We ran HSE06 hybrid DFT on tetragonal Cu₂CdSiS₄ (#121) and found that its calculated lowest direct bandgap is 2.35 eV. Measurements on Cu2CdSiS4 (Pmn21) find an optical gap of 2.52 eV (at an unstated temperature, by diffuse reflectance spectroscopy). We ran r2SCAN meta-GGA on monoclinic LaHfNbO₅ (#4) and found that its calculated lowest direct bandgap is 1.75 eV. When cubic Sc₂Tc₂O₇ (#227) is calculated with HSE06 hybrid DFT, the calculated lowest direct bandgap is 2.66 eV and the calculated energy gap including spin-orbit interaction is 2.65 eV. When cubic bismuth sesquioxide (#220) is calculated with r2SCAN meta-GGA, the calculated lowest direct bandgap is 3.15 eV. Measurements on Bi2O3 (β, tetragonal, P-421c) find a band gap of 2.58 eV. When hexagonal Mg₃(BO₃)(OH)₃ (#187) is calculated with HSE06 hybrid DFT, the calculated lowest direct bandgap is 4.58 eV. When cubic lanthanum sesquioxide (#220) is calculated with r2SCAN meta-GGA, the calculated lowest direct bandgap is 2.15 eV. When La2O3 (C-form, Ia-3) is measured, the optical gap is 5.6 eV (film, onset of strong absorption, UV absorption edge). When orthorhombic KAl₂₃O₃₄ (#38) is calculated with HSE06 hybrid DFT, the calculated lowest direct bandgap is 3.32 eV, the crystallographic density D_x is 3.25 g/cc and the energy relative to competing phases is 50 meV/atom. We ran HSE06 hybrid DFT on trigonal MoP₂S₂ (#156) and found that its calculated lowest direct bandgap is 1.98 eV.